Simulation summary

When Sn2NbVO8F2 (space group Cm, monoclinic) is calculated with AM05, the calculated min. direct gap is 3.210 eV.

When Al5N2PAs2 (space group Imm2, orthorhombic) is calculated with r2SCAN meta-GGA, the formation energy per atom is -0.8 eV/atom.

We ran GAM on HfFeSi (hafnium iron silicide) (space group P4/nmm, tetragonal) (remark: doubtful: it relaxed to a cell whose proportions differ from the given one's by over 8%) and found that its cell volume per atom is 14 A^3/atom.

We ran GGA-PBEsol on Hf4ZrN4 (space group I4/m) (-1.5% biaxial strain in the (001) plane) and found that its calculated band-gap energy is 0.0 eV.

We ran HSE06+D3(BJ) on Sb4Se3 (space group R-3m, rhombohedral) and found that its cell volume per atom is 26 A^3/atom.

We ran DFT-LDA on RbTaH6 (rubidium tantalum hydride) (space group Pmmm, orthorhombic) (at p = 2.5 GPa) and found that its average DOS within approximately ±0.2 eV of the Fermi level is 0.273 states/eV per atom.

When PbCd4Se5 (lead cadmium selenide) (space group I-4, tetragonal) is calculated with r2SCAN meta-GGA, the calculated min. direct gap is 1.982 eV.

We ran PET-OMAD-S (machine-learned potential) on ilmenite-type MgGeO3 (-1.5% strain along the [1-100] axis, no transverse cell relaxation) and found that its strain energy is 2.464 meV atom⁻¹ and its uniaxial stress (tension positive) is -5.434 GPa.

When wurtz-stannite Cu2ZnGeSe4 is calculated with r2SCAN meta-GGA, the formation energy per atom is -0.4 eV/atom.

When InSbS2 (space group P2/m, monoclinic) is calculated with r2SCAN meta-GGA (remark: doubtful: it includes the strain energy of another functional's geometry), the formation energy per atom is -0.5 eV/atom.

When intermetallic Fe4Co3Ni (space group Pmmm, orthorhombic) is calculated with EAM (force field) (remark: without LO-TO splitting), the highest Γ-point phonon frequency is 318 cm^-1.

We ran WC on intermetallic YRu (space group Pm-3m, cubic) and found that its cell volume per atom is 19 A^3/atom.

We ran MS1 on TiFe2Cd (space group P4/mmm) (remark: doubtful) and found that its cell volume per atom is 15 A^3/atom.

When Ag3BiSe4 (silver bismuth selenide) (space group I-42m, tetragonal) is calculated with vdW-DF-cx (remark: doubtful: it includes the strain energy of another functional's geometry), the formation energy per atom is 0.0 eV/atom.

When C2Cl2FNS (space group P2_12_12_1, orthorhombic) (ε_biax = +1.2% in the (001) plane) is calculated with HSE06+D3, the calculated band-gap energy is 5.2 eV.

We ran GGA-PBEsol on SiO2 (space group P2_12_12_1, orthorhombic) (ε_biax = -0.5% in the (001) plane) and found that its directionally averaged hole effective mass (harmonic mean) is 1.818 m₀, its strain energy is 0.291 meV atom⁻¹ and its mean in-plane stress σ_∥ (positive = tensile) is -0.201 GPa.

We ran HSE06+D3(BJ) on C2MgN2Se2 (space group P21/c) and found that its CBM effective mass is 1.18 m₀.

When Ca2VInAl2S8 (space group P-42m, tetragonal) is calculated with r2SCAN+rVV10, the magnetization M is 0.1 Bohr magnetons per atom.

We ran r2SCAN meta-GGA on intermetallic CoAgSn6 (space group R-3, rhombohedral) (remark: without LO-TO splitting) and found that its highest Γ-point phonon frequency is 253 cm^-1.

Experimentally, GeO2 (P42/mnm) has a volume of 9.22 Å³/atom (diffraction). When GeO2 (space group I4/m, tetragonal) is calculated with r2SCAN meta-GGA, the cell volume per atom is 11 A^3/atom.

In experiments on VIr3 (Pm-3m), the volume is 13.83 Å³/atom (diffraction). We ran HSE06 hybrid DFT on L12 VIr3 and found that its cell volume per atom is 14 A^3/atom.

Experimentally, FeSn2 (I4/mcm) has an ordered moment of 1.7 μB (for Fe, at 5 K). When intermetallic FeSn2 (space group Fddd, orthorhombic) is calculated with r2SCAN meta-GGA, the average DOS within approximately ±0.4 eV of the Fermi level is 0.478 states/eV per atom, the DOS spin polarization near E_F is -20.51 %, the arithmetic mean of the Voigt and Reuss shear moduli is 40.47 GPa, the Hill-averaged Young's modulus is 103.6 GPa, the largest single-site spin moment (m_max) is 2.672 μ_B and the VRH Poisson's ratio is 0.280.

When CuSnOS (space group P4/nmm) (on the lattice of CuGeOS) is calculated with TM, the average DOS within approximately ±0.2 eV of the Fermi level is 0.394 states/eV per atom.

We ran r2SCAN meta-GGA on intermetallic Sc2Rh4PbAl (space group P4/mmm, tetragonal) and found that its formation energy per atom is -0.9 eV/atom.

We ran r2SCAN meta-GGA on MgAl2Se2S2 (space group C2, monoclinic) and found that its formation energy per atom is -1.3 eV/atom.

When intermetallic PuMg2 (space group Fd-3m, cubic) is calculated with PBEsol+SOC, the magnetization M is 1.9 Bohr magnetons per atom.

In experiments on unstrained PdSn (Pnma), the volume is 18.74 Å³/atom (diffraction). We ran r2SCAN meta-GGA on orthorhombic PdSn (uniaxial strain ∥ [100]: -0.75%) and found that its cell volume per atom is 20 A^3/atom.

We ran GAM on intermetallic Co4Pt5Cu (space group P4/mmm, tetragonal) (ε_biax = +1% in the (001) plane) and found that its average DOS within approximately ±0.2 eV of the Fermi level is 1.039 states/eV per atom, its DOS spin polarization near E_F is -71.81 % and its largest single-site spin moment (m_max) is 2.098 μ_B.

When VGe2 (vanadium germanide) (space group Pnma, orthorhombic) is calculated with MACE-MPA-0 (machine-learned potential), the formation energy per atom is -0.1 eV/atom.

We ran GGA-PBEsol on intermetallic Ba6MgAg (space group I4/mmm, tetragonal) and found that its bulk modulus B is 13 GPa.

We ran vdW-DF-cx on intermetallic ZnCu4In (space group F-43m, cubic) and found that its average DOS within approximately ±0.2 eV of the Fermi level is 0.411 states/eV per atom.

When Sr3LaRuZnO8 (space group Amm2) (+1.6% biaxial strain in the (100) plane, other dimensions held) is calculated with r2SCAN meta-GGA, the largest single-site spin moment (m_max) is 2.024 μ_B, the strain energy is 5.790 meV atom⁻¹ and the mean in-plane stress σ_∥ (positive = tensile) is 4.313 GPa.